Computed values

| Formula | Symmetry | Case | Functional | Remark | Result | experiment |
|---|---|---|---|---|---|---|
| MgGeN<sub>2</sub> | R3m | - | r2SCAN meta-GGA | - | unit-cell parameter a 3.199 Å; lattice parameter c 16.15 Å; density 4.349 g/cm^3; ⟨d<sub>NN</sub>⟩ 1.874 Å; minimum first-shell distance around Ge 1.757 Å; first-shell Ge bond distance (max.) 1.757 Å | MgGeN2 (Pna21): density = 4.41 g/cm³ (X-ray density, X-ray powder diffraction) |
| KIF<sub>6</sub> | R-3 | - | r2SCAN meta-GGA | doubtful: two programs disagree under PBEsol | unit-cell parameter a 7.553 Å; lattice parameter c 7.583 Å | - |
| strontium copper oxide (Sr<sub>2</sub>Cu<sub>3</sub>O<sub>5</sub>) | Cmmm | - | r2SCAN meta-GGA | - | unit-cell parameter a 3.911 Å; lattice parameter b 19.35 Å; lattice parameter c 3.472 Å; density 5.634 g/cm^3; ⟨d<sub>NN</sub>⟩ 2.048 Å | a = 3.929 Å (290 K, powder X-ray diffraction, on the paper's own axes) |
| SrZn<sub>2</sub>Si<sub>2</sub>N | Fmmm | - | r2SCAN meta-GGA | - | unit-cell parameter a 5.762 Å; lattice parameter b 5.766 Å; lattice parameter c 12.36 Å; density 4.669 g/cm^3; ⟨d<sub>NN</sub>⟩ 2.155 Å; average distance between Zn and its 4 nearest neighbours 2.461 Å | - |
| ordered Mg<sub>0.2</sub>Cd<sub>0.8</sub>O | I4/m | - | HSE06 hybrid DFT | - | unit-cell parameter a 7.315 Å; lattice parameter c 4.620 Å; density 7.443 g/cm^3; ⟨d<sub>NN</sub>⟩ 2.224 Å; minimum first-shell distance around O 2.154 Å; first-shell O bond distance (max.) 2.467 Å | - |
| MgSe2 | R-3m | - | HSE06 hybrid DFT | - | unit-cell parameter a 4.184 Å; lattice parameter c 14.72 Å; density 4.069 g/cm^3; ⟨d<sub>NN</sub>⟩ 2.486 Å; minimum first-shell distance around Se 2.363 Å; first-shell Se bond distance (max.) 2.363 Å | - |
| Al2S2ClBr | Cm | - | HSE06+D3 | - | unit-cell parameter a 14.12 Å; lattice parameter b 3.672 Å; lattice parameter c 6.731 Å; density 2.430 g/cm^3; ⟨d<sub>NN</sub>⟩ 2.206 Å; mean nearest-neighbour distance of Cl 2.089 Å | - |
| chromium palladium nitride (Cr<sub>3</sub>PdN) | Pm-3m | - | r2SCAN meta-GGA | - | unit-cell parameter a 3.806 Å; density 8.327 g/cm^3; ⟨d<sub>NN</sub>⟩ 2.061 Å; average distance between Pd and its 12 nearest neighbours 2.691 Å | a = 3.889 Å (experimental column of Table 9.1) |
| VTiCN | R-3m | - | DFT (PBEsol) | - | unit-cell parameter a 2.944 Å; lattice parameter c 29.02 Å; density 5.712 g/cm^3; ⟨d<sub>NN</sub>⟩ 2.070 Å | - |
| Al<sub>4</sub>GeO<sub>8</sub> | C2/m | under uniaxial strain of +1% in the [100] direction | r2SCAN meta-GGA | - | unit-cell parameter a 11.85 Å; lattice parameter b 2.904 Å; lattice parameter c 9.150 Å; density 3.968 g/cm^3; ⟨d<sub>NN</sub>⟩ 1.794 Å; minimum first-shell distance around Al 1.745 Å | unstrained Al4GeO8 (phase not stated): density = 3.63 g/cm³ |
| manganese oxide (MnO<sub>2</sub>) | Pnnm | at a pressure of 4.5 GPa | r2SCAN meta-GGA | - | unit-cell parameter a 4.295 Å; lattice parameter b 4.435 Å; lattice parameter c 2.847 Å; density 5.325 g/cm^3; ⟨d<sub>NN</sub>⟩ 1.869 Å; average nearest-neighbor distance at the 6-coordinate Mn site 1.874 Å | MnO2 (pyrolusite, P42/mnm) at ambient pressure: density = 5 g/cm³ |
| La<sub>2</sub>Sc<sub>3</sub>P<sub>4</sub>As | Imm2 | +0.8% equibiaxial strain in (010) | r2SCAN meta-GGA | - | unit-cell parameter a 4.031 Å; lattice parameter b 5.717 Å; lattice parameter c 20.16 Å; density 4.371 g/cm^3; ⟨d<sub>NN</sub>⟩ 2.791 Å; minimum first-shell distance around As 2.736 Å | - |